Computed values

compound, symmetry, system, functional, remark, result, measured
Cu2GaBiSe4, "I-4, no. 82", -, DFT (PBEsol), -, atomic volume 24 Å³ per atom, -
lonsdaleite (C), "P6_3/mmc, no. 194", -, MACE-MPA-0 (machine-learned potential), -, atomic volume 6 Å³ per atom, volume 5.56 Å³/atom (diffraction)
hcp Ru, "P6_3/mmc, no. 194", P = 4 GPa, DFT (PBE), -, DOS within ~0.2 eV of E_F 0.828 states/eV per atom; shear modulus (VRH average) 208.2 GPa; E_VRH 517.9 GPa; elastic modulus C11 606.3 GPa; elastic modulus C12 195.8 GPa; elastic modulus C13 186.8 GPa, "Ru (P63/mmc) at ambient pressure: shear modulus 172 GPa; Ru (hcp, P63/mmc) at ambient pressure: Young's modulus 432 GPa, C11 562.6 GPa (single crystal, 298 K, adiabatic), C12 187.3 GPa (single crystal, 173 K), C13 168.2 GPa (single crystal, 298 K)"
LiBiO3, R-3c, at 5 GPa, PBE0@PBE, -, calculated bandgap 2.7 eV, LiBiO3 (Pccn) at ambient pressure: band gap 1.63 eV
ordered Ga0.25Sc0.75N, "Pmm2, no. 25", P = 8 GPa, DFT (PBE), -, atomic volume 12 Å³ per atom, -
MnFe2Co2Ni7, "Amm2, no. 38", -, DFT (PBEsol), -, net magnetic moment μ 1.3 μB/atom, -
wurtzite GaAs, -, -, DFT-LDA, -, ΔE_f -0.3 eV per atom, GaAs (F-43m): formation enthalpy -71 kJ/mol (298 K)
ScTiBiAlO6, "R3, no. 146", -, DFT (PBEsol), -, calculated bandgap 0.0 eV, -
RuCo3Si8, R-3m, +2.4% biaxial strain in the (0001) plane, DFT (PBEsol), -, calculated bandgap 0.0 eV, -
ordered Zr0.5Hf0.5O2, "I-4m2, no. 119", -, DFT (PBEsol), -, atomic volume 14 Å³ per atom, -
HgMg2SSe2, "Imm2, no. 44", -, MACE-MPA-0 (machine-learned potential), -, atomic volume 27 Å³ per atom, -
GeSi2O6, "C222, no. 21", P = 4 GPa, rigid-ion Morse (force field), -, atomic volume 14 Å³ per atom, -
Ba3AlAs3, "Cmce, no. 64", +4.5% equibiaxial strain in (001), DFT (PBE), -, calculated min. direct gap 0.596 eV, -
BaCaSn2O6, P4/mmm, -, r2SCAN meta-GGA, doubtful, directionally averaged hole effective mass (harmonic mean) 1.736 m_0, -
CuFeTa2O7, "C2, no. 5", cell parameters taken from CuFeV2O7, DFT (PBEsol), doubtful, DOS within ~0.4 eV of E_F 0.356 states/eV per atom; spin polarisation in the vicinity of the Fermi level -31.62 %, -
Bi2SeTe2, -, sheet, DFT (PBEsol), -, conduction band minimum below the vacuum level 4.6 eV, -